We ran MS2 on rutile nickel fluoride (remark: in its own antiferromagnetic order) and found that its magnetization M is 0.0 μ_B/atom.

When Zr2Co in I4/mcm is calculated with BLYP, the magnetization M is 0.0 μ_B/atom.

We ran B3LYP on zircon-type europium orthovanadate and found that its magnetization M is 1.0 μ_B/atom.

We ran PBEsol on spinel Rh2CuS4 in Fd-3m and found that its magnetization M is 0.0 μ_B/atom.

We ran RPBE on C40 VSi2 in P6422 and found that its magnetization M is 0.0 μ_B/atom.

We ran revTPSS on Fe3Si in Fm-3m and found that its magnetization M is 1.2 μ_B/atom. Measurements on Fe3Si (Fm-3m) find a saturation moment per atom of 1.21 μB (D0_3 (AlFe3 type), 6.5 K).

We ran AM05 on Mn2Nb Laves phase and found that its magnetization M is 0.0 μ_B/atom.

We ran AM05 on Al5Co2 in P6_3/mmc and found that its magnetization M is 0.0 μ_B/atom.

We ran vdW-DF-cx on cubic uranium dioxide and found that its magnetization M is 0.7 μ_B/atom.

We ran AM05 on EuSe2 (europium diselenide) in I4/mcm (remark: in its own antiferromagnetic order) and found that its magnetization M is 0.0 μ_B/atom. In the lab, it shows a saturation moment per atom of 2.333 μB (tetragonal, single crystal, in a saturating field, 2 K, isothermal magnetisation).

When alpha-samarium in R-3m is calculated with revPBE+D3 (remark: 4f moments left out), the magnetization M is 0.0 μ_B/atom.

We ran HSE06 on zincochromite (zinc chromite) (remark: in its own antiferromagnetic order) and found that its magnetization M is 0.0 μ_B/atom.

When rock-salt vanadium nitride in Fm-3m is calculated with PBE+D3, the magnetization M is 0.0 μ_B/atom.

When calcite-type iron borate is calculated with HSE06+D3 (remark: D3 may have made this false; in its own antiferromagnetic order), the magnetization M is 0.0 μ_B/atom.

When Heusler Ni2VSn in Fm-3m is calculated with LDA, the magnetization M is 0.0 μ_B/atom.

When millerite (NiS) in R3m is calculated with r2SCAN+D3 (remark: D3 may have made this false; in its own antiferromagnetic order), the magnetization M is 0.0 μ_B/atom.

When Fe4O5 in Cmcm is calculated with HSE06+D3 (remark: D3 may have made this false; in its own antiferromagnetic order), the magnetization M is 0.0 μ_B/atom.

When C14 HfMn2 in P63/mmc is calculated with r2SCAN+rVV10 (remark: in its own antiferromagnetic order), the magnetization M is 0.0 μ_B/atom.

We ran revPBE on Al2Fe3Si4 in Cmcm and found that its magnetization M is 0.0 μ_B/atom.

When inverse spinel nickel ferrite in Imma is calculated with BLYP, the magnetization M is 0.3 μ_B/atom. Measurements on NiFe2O4 (spinel, Fd-3m) find a saturation moment per atom of 0.329 μB (low temperature).

When HgGdCsSe3 in Cmcm is calculated with HSE06 (remark: in its own antiferromagnetic order), the magnetization M is 0.0 μ_B/atom.

When Na2IrO3 (sodium iridate) in C2/m is calculated with r2SCAN+D3 (remark: in its own antiferromagnetic order), the magnetization M is 0.0 μ_B/atom.

We ran r2SCANh on pyrite-type manganese diselenide (remark: in its own antiferromagnetic order) and found that its magnetization M is 0.0 μ_B/atom. Experimentally, MnSe2 (P-3m1) has a saturation moment per atom of 1.3 μB (monolayer, film, approximate, MBE-grown on GaSe-seeded GaAs).

When Mo2S3 in P21/m is calculated with r2SCAN+D3, the magnetization M is 0.0 μ_B/atom.

When Al4W in Cm is calculated with PBE+D3, the magnetization M is 0.0 μ_B/atom.

When FeBiBa2S5 in Pnma is calculated with r2SCAN+D3 (remark: in its own antiferromagnetic order), the magnetization M is 0.0 μ_B/atom.

When B2 LuIr in Pm-3m is calculated with revPBE+D3, the magnetization M is 0.0 μ_B/atom.

When Co3CeB2 in P6/mmm is calculated with r2SCAN+D4, the magnetization M is 0.0 μ_B/atom.

We ran BLYP on C16 NiZr2 in I4/mcm and found that its magnetization M is 0.0 μ_B/atom.

When hexagonal cerium(III) oxide is calculated with rVV10, the magnetization M is 0.4 μ_B/atom.

When MnSO4 (manganese sulfate) in Cmcm is calculated with HSE06 (remark: in its own antiferromagnetic order), the magnetization M is 0.0 μ_B/atom.

When inverse spinel magnesium ferrite in Imma is calculated with PBE, the magnetization M is 0.0 μ_B/atom. In experiments on MgFe2O4 (spinel, Fd-3m), the saturation moment per atom is 0.157 μB (0 K).